K3RbGe2As4 (space group Cm) by DFT-HSE06 → highest phonon frequency at q = 0 for the cell used in the calculation 277.4 cm⁻¹, mixing energy relative to Rb2GeAs2 and K2GeAs2 in the Ibam structure 2.373 meV/atom
211 MAX phase vanadium aluminum carbide by DFT-PBEsol → basal-plane ρ_e-ph at 300 K 12.22 micro-ohm cm, c-axis electron-phonon resistivity at 300 K 47.63 micro-ohm cm, electron-phonon coupling strength λ 0.258, electronic mean free path ℓ at 300 K 8.126 nm; vs measured: resistivity 25 μΩ cm (300 K), resistivity 80 μΩ cm (polycrystal, 295 K, four-probe)
Cu2CdSiSTe2Se (space group Cm, No. 8), +1.2% shear, axes [100] and [010] by DFT-PBEsol (remark: without LO-TO splitting) → highest optical phonon frequency at Γ 428 cm⁻¹
AsTaO4 (space group Cmc21) by HISS → calculated E_g 4.7 eV
NiAu4Cu (space group P4/mmm, No. 123) by EAM (force field) → min. optical phonon freq. at Γ (imag. as negative) 50.44 cm⁻¹
MoSi2-type Au2Al (space group I4/mmm, No. 139), biaxial ε_∥ = +0.5%, (001) plane by MACE-MPA-0 (machine-learned potential) → min. optical phonon freq. at Γ (imag. as negative) 85.40 cm⁻¹
GaAl3Sb3As (space group Pmm2) by PET-MAD-S 1.6 (machine-learned potential) → min. optical phonon freq. at Γ (imag. as negative) 59.93 cm⁻¹
CuAg3In2 (space group P1) by DFT-r2SCAN → electronic DOS in a window of about ±0.4 eV centered on the Fermi energy 0.270 states/eV per atom, highest phonon frequency at q = 0 for the cell used in the calculation 172.8 cm⁻¹, mixing energy relative to Ag2In and Cu2In in the C2/c structure 36.10 meV/atom
In2Ga2Se3Te (space group Cm, No. 8), biaxial ε_∥ = +1%, (100) plane by SevenNet-0+D3(BJ) (machine-learned potential) → average volume per atom 29 Å3/atom
WMoN (space group Imma, No. 74) by DFT-HSE06 → average volume per atom 12 Å3/atom
Cd5S2Se3 (space group R3m, No. 160) by DFT-PBEsol → min. optical phonon freq. at Γ (imag. as negative) 24.81 cm⁻¹, orientation-averaged phonon thermal conductivity at 300 K 6.342 W m-1 K-1, in-plane (⊥ c) lattice thermal conductivity at 300 K 6.461 W m-1 K-1, isotropic average of the lattice thermal conductivity tensor at 300 K in the absence of isotopic disorder 6.485 W m-1 K-1
CdBe3SeTe3 (space group Amm2, No. 38) by DFT-r2SCAN → min. optical phonon freq. at Γ (imag. as negative) 49.94 cm⁻¹
Rb2PoI6 (space group I4/m, No. 87) by SG4 → elastic modulus C33 15.75 GPa, elastic modulus C44 2.92 GPa, isotropic Poisson ratio (VRH) 0.318, longitudinal sound speed in the polycrystalline material 1.654 km s⁻¹, v_t (polycrystal) 0.855 km s⁻¹, θ_D from elastic constants 80.74 K
Ga4PSb3 (space group Cm), -1.6% biaxial strain in the (001) plane by CHGNet 0.3.0 (machine-learned potential) → average volume per atom 27 Å3/atom
TiPt2Ga (space group P63/mmc) by BLYP → electronic DOS in a window of about ±0.2 eV centered on the Fermi energy 0.625 states/eV per atom
Zn3PdAg (space group C2/c, No. 15), lattice fixed to that of Ni3PdAg by DFT-r2SCAN → min. optical phonon freq. at Γ (imag. as negative) 64.23 cm⁻¹
Li2O (space group Fm-3m), +2.4% biaxial strain in the (110) plane, other dimensions held by r²SCAN+D3(BJ)-ATM → ε(0) 7; vs measured: unstrained Li2O (Fm-3m): static permittivity 8.8 (polycrystal, 298 K)
RbGeSbBr6 (space group P312, No. 149), +1% uniaxial deformation along [0001] by PBEsol+SOC → calculated min. direct gap 2.507 eV
Na2MnI5Br (space group I4mm, No. 107) by PET-OMat-S (machine-learned potential) → average volume per atom 42 Å3/atom
KIrTe2 (space group P-3m1, No. 164) by DFT-PBEsol (remark: without LO-TO splitting) → highest optical phonon frequency at Γ 184 cm⁻¹
Ba2Ca2IBr7 (space group Cm, No. 8) by r²SCAN+D3(BJ) → m_h* (harmonic average over directions) 1.373 m0
MgZn3Se4 (space group P3m1, No. 156) by DFT-PBEsol → ε(0) 9
GeTe3 (space group P4/mmm, No. 123) by DFT-HSE06 → formation enthalpy 0.1 eV per atom
B19 MoPt by DFT-HSE06 → min. optical phonon freq. at Γ (imag. as negative) 99.79 cm⁻¹